First-principles data

## Tb₃Al (space group Pm3̄m)
DFT-PBE results
density of states within about 0.2 eV of the Fermi level: 4.189 states/eV per atom
mean Fermi velocity: 0.785 10⁵ m/s
spin polarisation near the Fermi level: -72.31 %
largest spin moment on one atom: 5.741 μB

## Na₃As (space group P6₃/mmc)
DFT (LDA) results
volume: 23.3 Å³/atom
experiment: volume 25.17 Å³/atom (diffraction)

## In₃As₂Sb (space group I4̄m2)
PBE+D3 results
energy of formation: -0.18 eV/atom

## ZrTiSi₄ (space group Amm2), ε_biax = +1% in the (001) plane
LAK results
density of states within about 0.2 eV of the Fermi level: 0.215 states/eV per atom

## zinc-blende CdTe (space group F-43m), +1% uniaxial strain along [001]
DFT-r2SCAN results
lowest optical phonon at the zone centre (negative if imaginary): 135.9 cm⁻¹

## Pt₂AgCu₃ (space group Pm)
MACE-MPA-0 (machine-learned potential) results
volume: 14.3 Å³/atom

## Bi2RuFeO6 (space group R3)
DFT-PBE results
remark: doubtful
spin polarisation near the Fermi level: 28.70 %

## WC (space group P63mc)
DFT-PBEsol results
lowest optical phonon at the zone centre (negative if imaginary): 18.57 cm⁻¹

## SrAuAs (space group P6₃/mmc), +3% (101̄0) biaxial strain, out-of-plane dimension fixed
PET-OMat-S (machine-learned potential) results
lowest optical phonon at the zone centre (negative if imaginary): 39.95 cm⁻¹

## Li2GeO3 (space group Cmc21), -2.4% biaxial strain in the (001) plane, other dimensions held
DFT-PBEsol results
energy relative to the unstrained cell: 7.028 meV/atom
mean in-plane stress, positive in tension: -4.556 GPa

## Mg₃Cd₃S₅Se (space group P3m1)
SevenNet-l3i5 (machine-learned potential) results
volume: 25.3 Å³/atom

## Cd₂Sn₂STe₃ (space group Pmmm)
DFT-PBEsol results
density of states within about 0.2 eV of the Fermi level: 0.221 states/eV per atom

## Bi₃Fe₃S₈ (space group R3̄m)
MACE-MPA-0 (machine-learned potential) results
energy of formation: -0.22 eV/atom

## CoZn5O6 (space group P3m1), +2% biaxial strain in the (0001) plane
DFT-PBEsol results
volume: 12.0 Å³/atom

## RuCo₃GeSi₃ (space group R3)
PET-OMat-S (machine-learned potential) results
lowest optical phonon at the zone centre (negative if imaginary): 143.9 cm⁻¹

## GaAlO₃ (space group R3c)
PBE+D3 results
mean electron mass: 0.32 m_e

## Ge3Si3N8 (space group P-6)
DFT-PBE results
remark: doubtful: it includes the strain energy of another functional's geometry
energy of formation: -0.56 eV/atom

## Ga₄PAs₂Sb (space group R3m), ε_biax = +3% in the (0001) plane
PET-OMAD-S (machine-learned potential) results
energy relative to the unstrained cell: 16.34 meV/atom
mean in-plane stress, positive in tension: 3.561 GPa

## Li₄Fe₃NiO₈ (space group R3̄m)
DFT-PBEsol results
remark: doubtful
density of states within about 0.4 eV of the Fermi level: 0.646 states/eV per atom
spin polarisation near the Fermi level: -62.11 %

## Sn₃GeSi₂N₈ (space group Pm), ε_biax = -1.2% in the (001) plane
DFT-PBEsol results
theoretical band gap: 1.19 eV

## TiAs (space group Fm-3m)
DFT (LDA) results
remark: without LO-TO splitting
top optical phonon: 287 cm-1

## TbCuIn (space group P6̄2m)
DFT-r2SCAN results
remark: doubtful: the run may have ended in a false, metastable or unconverged electronic or spin state
net moment: 2.09 μB/atom

## ZrV2HfSi4 (space group Pmm2), at 4 GPa
DFT-r2SCAN results
density of states within about 0.2 eV of the Fermi level: 0.419 states/eV per atom

## Mn₃FePd₃Ni (space group Imm2), uniaxial strain ∥ [100]: -3%
AM05 results
remark: not the ground state
density of states within about 0.2 eV of the Fermi level: 0.835 states/eV per atom
spin polarisation near the Fermi level: -56.93 %
largest spin moment on one atom: 3.614 μB

## Zn2SSe (space group P-4m2)
vdW-DF2 results
theoretical band gap: 1.14 eV

## 3R-MoS₂, uniaxial strain ∥ [0001]: +2%
PBE+D3(BJ) results
energy relative to the unstrained cell: 0.819 meV/atom
uniaxial stress, positive in tension: 0.961 GPa

## LiH₄CoO₄ (space group P1̄)
rVV10 results
energy of formation: -1.28 eV/atom

## Sr2ZrRuO6 (space group C2/m), +3% uniaxial strain along [100]
MACE-MPA-0 (machine-learned potential) results
volume: 13.6 Å³/atom

## Mg₂TlAlBr₈ (space group Cmmm)
PET-MAD-S 1.6 (machine-learned potential) results
lowest optical phonon at the zone centre (negative if imaginary): -140.0 cm⁻¹

## HgMn₃Te₄ (space group P3̄m1)
r2SCAN+rVV10 results
density of states within about 0.2 eV of the Fermi level: 0.472 states/eV per atom
spin polarisation near the Fermi level: 23.72 %
largest spin moment on one atom: 4.031 μB

## Li2TaNbO6 (space group R3), -0.8% uniaxial strain along [11-20]
PET-MAD-S 1.6 (machine-learned potential) results
volume: 10.5 Å³/atom

## TiO2 (space group Fm-3m), on the lattice of HfO2
DFT-PBE results
elastic constant C11: 395.1 GPa
elastic constant C44: -0.98 GPa
shear modulus (Hill average): 54.98 GPa
Young's modulus (Hill average): 145.1 GPa
Poisson's ratio (Hill average): 0.319
experiment: unstrained TiO2 (rutile, P42/mnm): shear modulus 115 GPa, Young's modulus 283 GPa (ceramic), Poisson's ratio 0.28